First-principles data

According to r²SCAN+rVV10, C24H22Br6N4O2Pt in P-1, triclinic has an enthalpy of formation of -0.18 eV per atom.
At the r²SCAN level, D022-TiGa3 shows a R(450 nm) of 59 %, a R(550 nm) of 54 %, a R(633 nm) of 51 % and a R(650 nm) of 50 %.
At the r²SCAN+rVV10 level, VC10N2H8F3 in I222, orthorhombic shows a mean atomic volume of 9.7 Å3/atom. In experiments on it, the volume is 9.64 Å³/atom (150 K, diffraction).
At the r²SCAN level, Ca2Pt6Si in C2/m, monoclinic shows a closest Pt–Si contact distance of 2.41 Å and a closest Ca–Pt contact distance of 2.92 Å.
According to r²SCAN, BaZnInGa2 in Imm2 has an ε1 at 633 nm of -3.2 and an imaginary part of the dielectric function at 633 nm of 23.
At the r²SCAN level, WPd14Cu in P4/mmm, tetragonal shows a bare plasma frequency ωpl of 3.77 eV, a Fermi-surface rms average of vF of 3.06 ×10⁵ m/s, a λ × ρ0 of 12.7 ×10⁻¹⁶ Ω m², a lowest plasma frequency ωp of 3.22 eV, a max. plasma freq. of 4.02 eV and a product of resistivity and electron mean free path along the most favourable axis of 12.0 ×10⁻¹⁶ Ω m².
According to HSE, BaF3 in R-3m, rhombohedral has a computed Eg (direct) of 2.99 eV.
According to r²SCAN, rhombohedral EuOF has a mean atomic volume of 14.0 Å3/atom.